DFT results

Crystal	Symmetry	Case	Method	Remark	Result	experimental value
Hf₂Ge	I4/mcm	-	r2SCAN+SOC	-	formation energy -0.72 eV per atom	-
PtFe₃	R3̄m	-	SOGGA	-	mean density of states in a window of roughly ±0.2 eV centred on E_F 0.937 states/eV per atom; avg. Fermi velocity v_F 2.964 10⁵ m/s; near-E_F spin polarization -54.16 %; highest spin magnetic moment among all atomic sites 2.716 Bohr magnetons	PtFe3 (Pm-3m): ordered moment 2.7 μB (for Fe)
Co2FePb	Fm-3m	-	hybrid DFT (HSE06)	-	magnetic moment 1.59 μ_B/atom	-
Ta3Ga4	Immm	-	HSE12	-	calculated band gap 0.00 eV	-
Cs₂KInBr₄	P2/m	-	DFT (PBEsol)	-	effective mass of electrons 0.56 m_0	-
L12 Pt₃In	Pm3̄m	+1.5% uniaxial strain along [111]	optB88-vdW	-	calculated band gap 0.00 eV	unstrained Pt3In (Cu3Au type, Pm-3m): band gap 0 eV (a metal, no gap)
In₃P₂As	I4̄m2	-	AM05	-	calculated band gap 0.22 eV	-
SrPdAg₄	F4̄3m	-	DFT (r2SCAN)	-	average volume per atom 20.1 Å³ per atom	-
RbCoSe₂	I4̄m2	-	DFT (PBEsol)	without LO-TO splitting	top zone-centre optical mode 315 cm^-1	-
MgCdZn₂Se₄	I4̄2m	-	CAM-B3LYP	-	calculated band gap 4.86 eV	-
WMo₈	I4/mmm	+2.4% biaxial strain in the (100) plane	hybrid DFT (HSE06)	-	average volume per atom 16.0 Å³ per atom	-
Y₂OS₂	Ibam	-	r2SCAN+D3(BJ)	-	hole effective mass (harmonic mean over directions) 0.502 m_0	-
SnSi₃O₈	Cmmm	-	GW (G0W0@r2SCAN)	-	calculated band gap 6.31 eV	-
CsTaOBr₄	C2	-	DFT (PBEsol)	-	G_Hill 8.32 GPa; Young's modulus E in the Hill approximation 20.06 GPa; highest Γ-point phonon frequency of the simulation cell 533.9 cm^-1; polycrystalline Poisson's ratio ν (Hill average) 0.205; longitudinal wave speed c_L in a polycrystal 2.086 km s⁻¹; speed of sound (shear waves, polycrystal) 1.270 km s⁻¹	-
AlB2N3	P3m1	at 1.5 GPa	AM05	-	average volume per atom 7.3 Å³ per atom	-
ilmenite CdSnO3	R-3	-	DFT (r2SCAN)	-	formation energy -1.64 eV per atom	-
Al₃P₂As	P6₃mc	-	DFT (r2SCAN)	-	lowest q = 0 optical phonon frequency ν_opt (minus sign if imaginary) 52.34 cm^-1; lattice thermal conductivity (κ_xx + κ_yy + κ_zz)/3 at 300 K 55.44 W/m·K; κ_L perpendicular to c at 300 K 66.15 W/m·K; lattice thermal conductivity parallel to c (300 K) 34.01 W/m·K; average lattice thermal conductivity of the isotopically pure crystal at 300 K 55.44 W/m·K	-
SiS₂	P3₂21	at 3 GPa	PET-OMAD-S (machine-learned potential)	-	average volume per atom 19.5 Å³ per atom	SiS2 (I-42d) at ambient pressure: volume 21.34 Å³/atom (diffraction)
In₄BiN₃	P4̄3m	-	hybrid DFT (HSE06)	-	calculated band gap 0.00 eV	-
cuprite Cu₂O	-	+1.5% shear strain between [110] and [001]	DFT (PBEsol)	-	calculated E_g^dir 0.550 eV	unstrained Cu2O (cuprite, Pn-3m): band gap 2.0 eV
K₂S₂O₅	P2₁/m	-1.5% biaxial strain in the (001) plane	DFT (r2SCAN)	-	lowest q = 0 optical phonon frequency ν_opt (minus sign if imaginary) 58.27 cm^-1	-
MgGaAlSe₂Te₂	C2	-	LMBJ	-	calculated band gap 2.32 eV	-
Li4CuPBrCl	Imm2	-	optPBE-vdW	-	average volume per atom 21.4 Å³ per atom	-
Na₂LiInI₄	I4/mmm	-	WC	-	effective mass of electrons 0.22 m_0	-
MgTiIrAl	F4̄3m	-	DFT (r2SCAN)	-	average volume per atom 15.0 Å³ per atom	-
ScTiFe₄	F4̄3m	-	BEEF-vdW	doubtful	average volume per atom 13.7 Å³ per atom	-
SbS₂	C2/m	-	r2SCAN+D3(BJ)	-	cell parameter a 13.68 Å; lattice parameter b 3.923 Å; unit-cell edge length c 5.498 Å; crystallographic density D_x 4.434 g/cm3; ⟨d_NN⟩ 2.320 Å; conventional unit-cell parameter β 109.2 °	-
ZrCuIn	F4̄3m	on the lattice of ZrAuIn	DFT (r2SCAN)	-	lowest q = 0 optical phonon frequency ν_opt (minus sign if imaginary) 137.6 cm^-1	-
Ag₂GaAlO₄	P3̄m1	-	hybrid DFT (HSE06)	-	calculated band gap 2.44 eV	-
Sc₂NiSb	Amm2	on the lattice of Sc2NiAs	hybrid DFT (HSE06)	-	calculated band gap 0.00 eV	-
ZnMn₃Te₄	R3m	-	DFT (r2SCAN)	not the ground state	lowest q = 0 optical phonon frequency ν_opt (minus sign if imaginary) 27.49 cm^-1	-
chalcopyrite ZnGeAs2	I-42d	+2.4% biaxial strain in the (110) plane	DFT (PBEsol)	-	lowest q = 0 optical phonon frequency ν_opt (minus sign if imaginary) 69.91 cm^-1	-